DFT results

Compound & Space group & Case & Functional & Remark & Maximum zone-center phonon frequency (no LO-TO splitting) [cm-1] & measured \\
\hline
HgCuSTe & P3m1, trigonal & - & MACE-MPA-0 (machine-learned potential) & without LO-TO splitting & 247 & - \\
ordered HgS$_{0.5}$Se$_{0.5}$ & Amm2, orthorhombic & - & LDA & doubtful: it relaxed to a cell whose proportions differ from the given one's by over 8%; without LO-TO splitting & 218 & - \\
SnO$_2$ & P4$_2$/nmc, tetragonal & - & PBE & without LO-TO splitting & 665 & SnO2 (rutile, P42/mnm): highest zone-centre phonon 779.2 cm⁻¹ (powder, Raman) \\
ordered GeTe$_{0.25}$Se$_{0.75}$ & R3m, rhombohedral & external pressure of 8 GPa & PBE & without LO-TO splitting & 171 & - \\
GaAl2N2Sb & P3m1 & - & LDA & without LO-TO splitting & 711 & - \\
C-type Lu$_2$Si$_2$O$_7$ & - & constrained to the Sc$_2$Si$_2$O$_7$ lattice & PET-OMat-S+D3(BJ) (machine-learned potential) & without LO-TO splitting & 1156 & - \\
SiC$_7$ & P$\bar{4}$3m, cubic & +2.4% equibiaxial strain in (001) & MEAM (force field) & without LO-TO splitting & 1076 & - \\
Al$_3$PAsSb & P3m1, trigonal & - & PET-MAD-S 1.6 (machine-learned potential) & without LO-TO splitting & 415 & - \\
MgInAlO4 & R3m & - & SevenNet-0 (machine-learned potential) & without LO-TO splitting & 669 & - \\
tetragonal SiS2 & I-42d & -3% uniaxial strain along [100] & SevenNet-l3i5 (machine-learned potential) & without LO-TO splitting & 508 & unstrained SiS2 (bulk chain structure of edge-sharing tetrahedra, Ibam): highest zone-centre phonon 630 cm⁻¹ (Raman) \\
CrSi2 & P6422 & -2.4% uniaxial strain along [0001] & r2SCAN & without LO-TO splitting & 512 & CrSi2 (P6222): highest zone-centre phonon 456 cm⁻¹ (the highest Raman-active mode, at 295 K, by Raman spectroscopy, on a single crystal) \\
HfSSe & - & ultrathin sheet, strained +1% along both in-plane axes & LDA & without LO-TO splitting & 308 & - \\